formula; space group; case; functional; result; experimental value
Hf2ZrCN2; P3m1; Cl substituting for C, 1-in-4 replacement; GGA-PBEsol; substitution energy E_sub 2.21 eV; -
Cu2WS4; P-42m; -; vdW-DF-cx; computed VBM–CBM gap 1.23 eV; Cu2WS4 (I-42m): band gap = 2.1 eV (powder, diffuse reflectance)